Computed values

| formula | space group | method | average volume per atom [Å³/atom] | experiment |
|---|---|---|---|---|
| RuIr2 | P-3m1 | DFT-PBE | 14.3 | - |
| Hf2TaC3 | #12 | PET-OMAD-S (machine-learned potential) | 11.7 | - |
| muriate of potash | #221 | PET-MAD-S 1.6 (machine-learned potential) | 26.8 | KCl (Fm-3m): volume 31.08 Å³/atom (298 K, diffraction) |
| LaCu2Si2 | #139 | PET-OMAD-S (machine-learned potential) | 16.5 | - |